Calculated properties

ZrWTi₂C₄ (R3̄m, no. 166), (0001) in-plane biaxial strain of -3% by MACE-MPA-0 (machine-learned potential) -> V/N 10.6 Å3/atom
cubic CsSnBr₃, (110) in-plane biaxial strain of +1% by DFT (PBEsol) -> elastic strain energy 0.763 meV atom⁻¹, mean in-plane stress (negative in compression) 0.343 GPa
Al (Fm3̄m, no. 225) by EAM (force field) -> B0 75 GPa; vs experiment: bulk modulus 76 GPa (polycrystal, average value)
Sr2RuNbO6 (P4/mmm) by DFT (PBE) -> magnetization M 0.07 μB/atom
GaAl₄BN₆ (Cm, no. 8), under 3 GPa pressure by PET-MAD-S 1.6 (machine-learned potential) -> V/N 9.7 Å3/atom
CaHgSb (P6̄2m, no. 189) by MACE-MPA-0 (machine-learned potential) (remark: without LO-TO splitting) -> highest phonon wavenumber at q = 0 (without LO–TO splitting) 138 cm-1
Mo₂Cr₂CN₃ (P6̄m2, no. 187), ordered, space group P6̄m2, 15% unlike pairs by DFT (PBEsol) -> formation energy -0.53 eV per atom
2H-SnS2 (P-3m1), -0.5% biaxial strain in the (0001) plane by HSE06@PBE -> calculated band gap Eg 2.07 eV; vs experiment: unstrained SnS2 (2H, P-3m1): band gap 2.2 eV (indirect)
ordered HgS₀.₈Se₀.₂ (I4̄m2, no. 119) by DFT (LDA) -> V/N 25.5 Å3/atom
Hg₅S₂Se₂Te (I4̄m2, no. 119), with the lattice vectors of Cd₅S₂Se₂Te by DFT (r2SCAN) -> mean nearest-neighbour distance 2.630 angstrom, mean Hg-site bond distance (CN = 4) 2.651 angstrom
zinc-blende GaSb (F-43m) by DFT (LDA) (remark: doubtful: the gap is so narrow that the bands may be crossed or inverted) -> calculated band gap Eg 0.13 eV; vs experiment: band gap 0.72 eV (sphalerite)
hexagonal Gd₂O₃ by DFT (r2SCAN) -> V/N 14.2 Å3/atom; vs experiment: Gd2O3 (Ia-3): volume 15.70 Å³/atom (diffraction)
Mg₆CdZnSe₈ (Cmmm, no. 65), (100) in-plane biaxial strain of +1% by HSE06@PBE -> calculated lowest direct band-gap energy E_dir 1.006 eV
Li6CdCl8 (Fm-3m) by MACE-MPA-0 (machine-learned potential) -> formation energy -1.76 eV per atom
gray antimony (Sb) by DFT (PBEsol) (remark: doubtful: it includes the strain energy of another functional's geometry) -> total-energy difference E − E_Pm3̄m -34.41 meV atom⁻¹
Mg₂GaVP₄ (I4̄, no. 82), (100)-plane biaxial strain: +2%, cell clamped out of plane by DFT (PBEsol) (remark: without LO-TO splitting) -> highest phonon wavenumber at q = 0 (without LO–TO splitting) 403 cm-1
GeBi₂Te₄ (I4̄m2, no. 119) by GFN1-xTB (tight binding) -> wavenumber of the lowest-lying optical phonon at the Brillouin zone centre (negative if imaginary) -187.6 cm-1
InAlO2 (R-3m) by DFT (PBEsol) -> V/N 11.6 Å3/atom
CuGaI4 (I-4) by DFT (LDA) (remark: doubtful) -> conduction-band effective mass 0.80 m0
CdPbSTe (R3m, no. 160) by DFT (PBEsol) -> V/N 26.0 Å3/atom
ZnTe (P6422), +1.5% biaxial strain in the (0001) plane by HSE06@PBE -> calculated band gap Eg 0.98 eV; vs experiment: unstrained ZnTe (F-43m): band gap 2.28 eV (298 K)
Ni₃Au₃Sn₂ (R3̄m, no. 166), (112̄0) in-plane biaxial strain of -1.5% by DFT (PBEsol) -> calculated band gap Eg 0.00 eV
CdHgSe2 (P3m1), -2.4% uniaxial strain along [1-100] by optB88-vdW -> wavenumber of the lowest-lying optical phonon at the Brillouin zone centre (negative if imaginary) 21.75 cm-1
HfGeSi₂O₈ (I4̄m2, no. 119), (001) in-plane biaxial strain of +1.6% by DFT (PBE) -> elastic strain energy 4.593 meV atom⁻¹, mean in-plane stress (negative in compression) 4.199 GPa